DFT (r2SCAN) predicts that LaCa (P4/mmm) has a mean atomic volume of 40 Å^3/atom.
Experiment gives La2CoO4 (Cmce) a volume of 13.50 Å³/atom (diffraction). MACE-MPA-0 (machine-learned potential) predicts that tetragonal La₂CoO₄ (No. 139) has a mean atomic volume of 14 Å^3/atom.
bond-order (force field) gives ordered CdSe₀.₅Te₀.₅ (No. 156) a mean atomic volume of 31 Å^3/atom.
DFT-PBE predicts that Ba₂InNbO₆ (No. 38) has a mean atomic volume of 15 Å^3/atom.
GFN1-xTB (tight binding) predicts that LiBi₈InTe₁₄ (No. 10) has a mean atomic volume of 29 Å^3/atom.
GFN1-xTB (tight binding) predicts that Ga₃Al₃AsP₅ (No. 1) (under 2 GPa pressure) has a mean atomic volume of 21 Å^3/atom.
DFT-PBEsol predicts that ordered Mg₀.₅Zn₀.₅Se (No. 156) (P3m1 chemical order, 12% hetero-pairs) has a mean atomic volume of 25 Å^3/atom.
When unstrained GaN (P63mc) is measured, the volume is 11.52 Å³/atom (diffraction). revPBE+D3(BJ) predicts that GaN (+2% (0001) biaxial strain) has a mean atomic volume of 12 Å^3/atom.
PET-OMat-S (machine-learned potential) predicts that ordered Si₁.₅Sn₀.₅C (No. 119) (under 20 GPa pressure) has a mean atomic volume of 13 Å^3/atom.
GFN1-xTB (tight binding) predicts that ordered PbS₀.₂Se₀.₈ (No. 71) (uniaxial strain ε = +2.4% along [001]) has a mean atomic volume of 26 Å^3/atom.
DFT-PBE gives ordered Mg₀.₅Cd₀.₅S₀.₅Te₀.₅ (No. 160) (-1% (11-20) biaxial strain) a mean atomic volume of 29 Å^3/atom.
As measured, unstrained ErS (Fm-3m) has a volume of 20.15 Å³/atom (diffraction). DFT-PBE predicts that B1 ErS (uniaxial strain ε = -1.2% along [001]) (remark: not the ground state) has a mean atomic volume of 21 Å^3/atom.
DFT (r2SCAN) gives ordered Sr₀.₅Ca₀.₅TiO₃ (No. 107) a mean atomic volume of 12 Å^3/atom.
DFT-PBEsol predicts that Hg4TeSe3 (P-43m) has a mean atomic volume of 30 Å^3/atom.
Measurements on unstrained CuBiSCl2 (Cmcm) find a volume of 21.81 Å³/atom (diffraction). PBE+D3(BJ) gives CuBiSCl₂ (No. 63) (uniaxial strain ε = -2% along [100]) a mean atomic volume of 21 Å^3/atom.
DFT-PBE predicts that NaLiNb2O6 (R3) has a mean atomic volume of 12 Å^3/atom.